First-principles data

| Formula | Space group | Case | measured | Method | Result |
|---|---|---|---|---|---|
| Ge1 Pt4 Si3 | Pm, #6 | - | - | PBEsol | cell parameter a 5.637 Å; lattice constant b 3.618 Å; unit cell dimension c 5.992 Å; density 12.74 g cm⁻³; mean NN distance 2.435 Å; cell angle beta (conventional cell) 90.13 degrees |
| MnP-type tungsten monophosphide | Pnma, #62 | at p = 3 GPa | WP (MnP-type, Pnma) at ambient pressure: density = 12.3 g/cm³; WP (Pnma): a = 5.732, b = 3.249, c = 6.225 Å (single crystal, 120 K, single-crystal XRD, on the paper's own axes) | PBE | cell parameter a 5.724 Å; lattice constant b 3.248 Å; unit cell dimension c 6.239 Å; density 12.30 g cm⁻³; mean NN distance 2.467 Å; shortest center-to-vertex distance in the W coordination polyhedron 2.467 Å |
| Mo2 Nb1 Ti1 | Imm2, #44 | - | - | PBE | cell parameter a 3.192 Å; lattice constant b 4.474 Å; unit cell dimension c 9.208 Å; density 8.402 g cm⁻³; mean NN distance 2.720 Å; shortest center-to-vertex distance in the Ti coordination polyhedron 2.750 Å |
| Sc2GeSiO7 | Cm | -1.5% biaxial strain in the (001) plane | - | PBEsol | cell parameter a 6.380 Å; lattice constant b 8.483 Å; unit cell dimension c 4.885 Å; density 3.881 g cm⁻³; mean NN distance 1.750 Å; shortest center-to-vertex distance in the Ge coordination polyhedron 1.754 Å |
| Hg1 In1 Li2 | Fm-3m, #225 | at p = 2 GPa | - | PBEsol | cell parameter a 6.479 Å; density 8.041 g cm⁻³; mean NN distance 2.806 Å; mean distance d_avg of the 8 nearest atoms from the Hg site 2.806 Å |
| Ge1 Hf2 O8 Si1 | P3m1, #156 | - | - | PBEsol | cell parameter a 5.665 Å; unit cell dimension c 10.12 Å; density 3.458 g cm⁻³; mean NN distance 1.755 Å |
| WS₂ (tungsten disulphide) | - | freestanding sheet | - | PBEsol | cell parameter a 3.146 Å; mean NN distance 2.400 Å; out-of-plane distance between the outermost atoms 3.137 Å |
| Ruddlesden-Popper Sr₂ZrO₄ | I4/mmm, #139 | - | - | PBEsol | cell parameter a 4.102 Å; unit cell dimension c 12.64 Å; density 5.162 g cm⁻³; mean NN distance 2.154 Å; shortest center-to-vertex distance in the Sr coordination polyhedron 2.366 Å; maximum first-shell bond length around strontium 2.366 Å |
| BaMn7O12 | Im-3 | - | - | PBE+U | cell parameter a 7.590 Å |
| Ge5 Si4 Sn1 | R3m, #160 | +2% biaxial strain parallel to (11-20) | - | PBE | cell parameter a 4.092 Å; unit cell dimension c 50.74 Å; density 4.085 g cm⁻³; mean NN distance 2.473 Å; shortest center-to-vertex distance in the Sn coordination polyhedron 2.598 Å; maximum first-shell bond length around tin 2.658 Å |
| As12 Co4 Cr7 V1 | Pm, #6 | - | - | PBE | cell parameter a 5.533 Å; lattice constant b 3.485 Å; unit cell dimension c 18.36 Å; cell angle beta (conventional cell) 90.30 degrees |
| As1 Cd2 In1 | P6₃/mmc, #194 | at p = 2 GPa | - | PBEsol | cell parameter a 4.731 Å; unit cell dimension c 9.448 Å; density 7.518 g cm⁻³; mean NN distance 2.884 Å; mean distance d_avg of the 11 nearest atoms from the Cd site 3.165 Å |
| Nb3WC2 | Cm | -1% uniaxial strain along [001] | - | r2SCAN | cell parameter a 11.15 Å; lattice constant b 3.120 Å; unit cell dimension c 5.340 Å; density 9.927 g cm⁻³; mean NN distance 2.154 Å; shortest center-to-vertex distance in the C coordination polyhedron 2.133 Å |
| Ge1 Pt2 Si1 | Pmc2₁, #26 | ε_[010] = -4.5%, uniaxial | - | PBE | cell parameter a 3.777 Å; lattice constant b 5.824 Å; unit cell dimension c 5.804 Å; density 12.77 g cm⁻³; mean NN distance 2.444 Å; shortest center-to-vertex distance in the Ge coordination polyhedron 2.514 Å |
| H1 Si1 | P-3m1, #164 | - | a = 3.83, c = 5.4 Å (diffraction) | r2SCAN+D3(BJ) | cell parameter a 3.860 Å; density 1.515 g cm⁻³; mean NN distance 1.488 Å; shortest center-to-vertex distance in the H coordination polyhedron 1.488 Å; maximum first-shell bond length around hydrogen 1.488 Å |
| Co1 Ir1 Mo2 | P3m1, #156 | +1% biaxial strain parallel to (0001) | - | PBEsol | cell parameter a 2.737 Å; unit cell dimension c 8.663 Å; density 13.09 g cm⁻³; mean NN distance 2.587 Å; shortest center-to-vertex distance in the Ir coordination polyhedron 2.607 Å; maximum first-shell bond length around iridium 2.737 Å |